| crystal | space group | case | theory | remark | result | measured |
|---|---|---|---|---|---|---|
| VRh | P4/mmm | - | r2SCAN+rVV10 | - | volume 13.3 Å^3/atom | volume = 13.58 Å³/atom (diffraction) |
| stannite-type CuInMn2Se4 | - | -0.75% (001) biaxial strain | DFT-PBEsol | - | computed minimum direct band gap 0.845 eV | - |
| BaMnAs | P4/nmm | - | HSE06+D3(BJ) | doubtful: it relaxed to a cell whose proportions differ from the given one's by over 8% | computed bandgap 0.00 eV | - |
| hexagonal InN2STi4 | P-6m2 | - | DFT-PBEsol | - | electron-phonon resistivity at 300 K 26.7 micro-ohm cm | - |
| cubic Nb3Ti | Fm-3m | - | DFT (r2SCAN) | - | volumetric mass density 7.655 g/cc; mean distance to the closest neighbouring atom 2.844 Å; a-axis length 6.568 Å; average distance from the Nb site to its 8 nearest neighbors 2.844 Å | - |
| Heusler MgNi2Sb | - | - | DFT (r2SCAN) | - | lowest optical phonon frequency at Γ (imaginary shown as negative) 104.2 cm^-1 | - |
| rhombohedral Ba4SrTe5 | R-3m | +3.6% strain applied along the [0001] axis | hybrid DFT (HSE06) | - | volume 43.0 Å^3/atom | - |
| rhombohedral NiTe | R3m | - | MACE-MPA-0 (machine-learned potential) | - | volume 19.4 Å^3/atom | NiTe (P63/mmc): volume = 18.15 Å³/atom (diffraction) |
| diamond cubic Si | Fd-3m | - | PET-MAD-S 1.6 (machine-learned potential) | - | directionally averaged lattice thermal conductivity κ_L at room temperature 159.6 W/m-K; isotopically pure lattice thermal conductivity κ_pure at room temperature, averaged over x, y and z 170.4 W/m-K | thermal conductivity = 149 W/(m K) (diamond, 298 K) |
| tetragonal ClILi2 | I-42d | +3% (001) biaxial strain | DFT (r2SCAN) | - | energy relative to the unstrained structure 2.507 meV per atom; average of the two in-plane principal stresses (tension taken as positive) 0.481 GPa | - |
| orthorhombic Zn5Zr | Cmmm | - | PET-OMat-S (machine-learned potential) | without LO-TO splitting | top zone-centre optical mode 218 cm^-1 | - |
| orthorhombic CuF2Li4N | Immm | - | DFT-PBEsol | - | volume 11.7 Å^3/atom | - |
| monoclinic Cd2HgMg2SeTe4 | Cm | -3% (010) biaxial strain | DFT (r2SCAN) | - | lowest optical phonon frequency at Γ (imaginary shown as negative) 18.54 cm^-1 | - |
| cubic Co2MnSn | Fm-3m | +1.5% (001) biaxial strain | PBEsol+DMFT | - | largest lasting magnetic moment of any d shell in the paramagnetic regime 3.572 μB; largest instantaneous d-shell magnetic moment 3.719 μB | - |
| rhombohedral InSTeY | R3m | - | MACE-MPA-0 (machine-learned potential) | - | modulus of rigidity (Hill average) 8.42 GPa; aggregate Young's modulus Y (VRH) 21.22 GPa; C11 54.15 GPa; C12 13.42 GPa; C13 6.13 GPa; C33 11.45 GPa | - |
| rhombohedral Cu4InO8Y3 | R-3m | - | DFT-PBEsol | - | bulk modulus B 127 GPa | - |